First-principles data

titanium(IV) oxide (TiO2), nanosheet | hybrid DFT (HSE06) | E_vac − E_CBM: 4.9 eV
tetragonal Zr4CSb4 in No. 139 | DFT (LDA) | DOS within ~0.2 eV of EF: 0.813 states/eV per atom
MgZn5Se6 in P3m1 | DFT-PBE (remark: doubtful: it includes the strain energy of another functional's geometry) | enthalpy of formation: -0.8 eV atom⁻¹
InGaN2 in P3m1, -2% uniaxial strain along [11-20] | DFT-PBEsol | calculated lowest direct bandgap: 0.228 eV [experimental value: In0.5Ga0.5N (alloy, wurtzite, P63mc): band gap 1.75 eV (film, 295 K, optical absorption)]
tetragonal lead tin niobium oxide PbSnNb2O6 in No. 123 | LAK | DOS within ~0.2 eV of EF: 0.405 states/eV per atom
rhombohedral HgIn intermetallic in No. 166, -2.25% biaxial strain in the (0001) plane | PET-OMAD-S (machine-learned potential) | strain energy: 3.459 meV per atom | average in-plane stress (tensile positive): -0.862 GPa
h-BN in P63/mmc, +1% biaxial strain in the (0001) plane | DFT (LDA) | me*: 0.50 mₑ
orthorhombic ordered SnZr0.5Ti0.5O3 in No. 38 | DFT (r2SCAN) | calculated lowest direct bandgap: 2.231 eV
monoclinic sodium chromium oxide (NaCrO2) in No. 12, +3.38% shear strain between [010] and [001] | DFT-PBE | calculated energy gap: 1.6 eV
tetragonal chromium niobium nitride CrNbN2 in No. 123, +1.6% uniaxial strain along [001] | DFT (r2SCAN) | DOS within ~0.2 eV of EF: 0.426 states/eV per atom | ⟨vF⟩: 6.198 10⁵ m/s | spin polarisation of the electronic states near the Fermi level: 7.90 % | highest spin moment of any atom: 2.911 Bohr magnetons
tetragonal europium nickel gallium silicide EuNi2GaSi in No. 107 | DFT-PBE | mean atomic volume: 17 Å³/atom
orthorhombic cesium iron selenide CsFeSe2 in No. 71, spins ferromagnetic | WC (remark: doubtful: it includes the strain energy of another functional's geometry) | enthalpy of formation: -0.7 eV atom⁻¹